Computed values

Ti8C5 [R-3m, rhombohedral], +1.5% biaxial strain in the (0001) plane by r²SCAN => density of electronic states g(E) within roughly 0.4 eV on either side of the Fermi level 0.469 states/eV per atom, energy relative to the unstrained structure 7.348 meV atom⁻¹, average in-plane stress (tensile positive) 6.192 GPa
ReK2Cl3Br3 [R3m, rhombohedral] by GGA-PBE => mean atomic volume 31 Å^3/atom
P2SeS2, sheet by HSE06 => electron affinity 3.3 eV
In2BSbAs2 [Imm2, orthorhombic], -2.25% biaxial strain in the (001) plane, other dimensions held by LDA => energy relative to the unstrained structure 12.37 meV atom⁻¹, average in-plane stress (tensile positive) -3.868 GPa
ordered Sn0.4Si0.6 [Cm, monoclinic], +2% biaxial strain in the (001) plane by GFN1-xTB (tight binding) => mean atomic volume 26 Å^3/atom
Al2InAs3 [P3m1, trigonal], +1.6% uniaxial strain along [0001] by GFN1-xTB (tight binding) (remark: without LO-TO splitting) => highest optical phonon frequency at Γ 346 cm^-1
rock-salt thallium(I) chloride [Fm-3m, cubic] by HSEsol => calculated lowest direct bandgap 2.823 eV; vs experiment: TlCl (Pm-3m): smallest direct gap 3.42 eV
ordered RuGe0.5Si0.5 [P21, monoclinic], at 3 GPa by GGA-PBE => calculated lowest direct bandgap 0.308 eV; vs experiment: RuGe0.5Si0.5 (alloy, P213) at ambient pressure: band gap 0.2 eV (electrical transport)
Cu3CsS2 [P-3m1, trigonal], -3% uniaxial strain along [1-100] by GGA-PBE (remark: without LO-TO splitting) => highest optical phonon frequency at Γ 416 cm^-1
Cr3Ge [Cmmm, orthorhombic] by GGA-PBE => mean atomic volume 13 Å^3/atom
MgSnCdO3 [Pmm2, orthorhombic] by TPSS => reciprocal of the direction-averaged inverse hole effective mass 1.525 m₀
PbGeSSe [Pmc21], -1.5% biaxial strain in the (010) plane by PET-OMAD-S (machine-learned potential) => mean atomic volume 23 Å^3/atom
low cristobalite (silicon dioxide), -2% uniaxial strain along [110] by non-SCC DFTB (tight binding) => mean atomic volume 13 Å^3/atom; vs experiment: unstrained SiO2 (P41212): volume 14.27 Å³/atom (296 K, diffraction)
TiSiC2 [P63mc, hexagonal] by PET-OMat-S (machine-learned potential) => elastic modulus C44 57.64 GPa, ν_VRH 0.306, longitudinal sound velocity vl (polycrystalline) 9.054 km s⁻¹, transverse sound velocity vt of the polycrystalline aggregate 4.783 km s⁻¹, Debye temperature derived from elastic moduli 697.1 K
SnCuCaO4 [I4mm, tetragonal], at 1.5 GPa by GGA-PBEsol => density of electronic states g(E) within roughly 0.2 eV on either side of the Fermi level 0.105 states/eV per atom
BiHg2 [P6/mmm, hexagonal] by GGA-PBE => average band velocity magnitude at EF 9.106 10⁵ m/s